Calculations on Mg3Cd3Zn2S8 (space group C2/m) (under an applied pressure of 1.5 GPa) with HSE06@PBE yield a calculated minimum direct band gap of 1.965 eV. With HSE06@PBE, we obtain for Ga4P3As (space group P-4m2) (-1.6% (001) biaxial strain) a calculated minimum direct band gap of 2.170 eV. Calculations on MgZn3O4 (space group P3m1) (+1.2% biaxial strain in the (11-20) plane) with optB88-vdW yield a calculated minimum direct band gap of 1.316 eV. Experiment gives MgZn3O4 (alloy, P63mc) a band gap of 3.83 eV (film, optical absorption). Calculations on Al4AsPSb2 (space group Pm) (under an applied pressure of 4.5 GPa) with GW (G₀W₀@PBE) yield a calculated minimum direct band gap of 1.212 eV. Calculations on Hf3Ti3N4O6 (space group Cm) (+2.4% (001) biaxial strain) with LAK yield a calculated minimum direct band gap of 2.602 eV. With DFT-HSE06, we obtain for Li2GeWO6 (space group P4/m) (at the lattice parameters of Li2PbWO6) a calculated minimum direct band gap of 2.667 eV. Calculations on caesium lead chloride (space group Pm-3m) (at the lattice parameters of CsPbBr3) with DFT-PBE yield a calculated minimum direct band gap of 2.587 eV. With DFT-HSE06, we obtain for lanthanum oxytelluride (space group I4/mmm) (-2% (001) biaxial strain) a calculated minimum direct band gap of 3.003 eV. With HSE03, we obtain for ScGe2NbO8 (space group I-4) (+2% axial strain in the [001] direction) a calculated minimum direct band gap of 4.282 eV. Calculations on GaB3N2P2 (space group P3m1) with DFT (LDA) yield a calculated minimum direct band gap of 0.745 eV. Calculations on Cu4Cl3Br (space group P3m1) with GFN1-xTB (tight binding) yield a calculated minimum direct band gap of 1.807 eV. With DFT (LDA), we obtain for SnSSe (space group P63mc) a calculated minimum direct band gap of 0.741 eV. Calculations on TaO2H (space group P4/mmm) with HSE06@PBE yield a calculated minimum direct band gap of 2.792 eV. With HSE06@PBE, we obtain for Mg2OsH6 (space group Fm-3m) (-1.5% (111) biaxial strain) a calculated minimum direct band gap of 4.647 eV. With DFT-PBE, we obtain for GaN (space group P63/mmc) (at 10 GPa) a calculated minimum direct band gap of 1.953 eV. Experimentally, GaN (wurtzite, P63mc) at ambient pressure has a band gap of 3.4 eV (optical). With RPBE, we obtain for TiSiC2 (space group P6_3mc) (at the lattice parameters of ZrSiC2) a calculated minimum direct band gap of 1.092 eV.